PBEsol gives Ca2SrAs2 [P-3m1] a formation energy from the elements of -1.18 eV per atom. In the lab, unstrained LaTe2 (P4/nmm) shows a volume of 31.74 Å³/atom (diffraction). MACE-MPA-0 (machine-learned potential) predicts that LaTe2 [C2/m] (+0.75% uniaxial strain along [100]) has a mean atomic volume of 36.8 Å3/atom. When NbS2 (3-layer polytype, R3m) is measured, the highest zone-centre phonon is 450 cm⁻¹ (Raman spectroscopy). optB88-vdW predicts that NbS2 [R-3m] (remark: without LO-TO splitting) has a highest-frequency Γ mode without LO–TO splitting of 384 1/cm. HSE06 predicts that Bi2CdEu2 [Cmc2_1] (remark: doubtful: it relaxed to a cell whose proportions differ from the given one's by over 8%) has a mean atomic volume of 34.7 Å3/atom.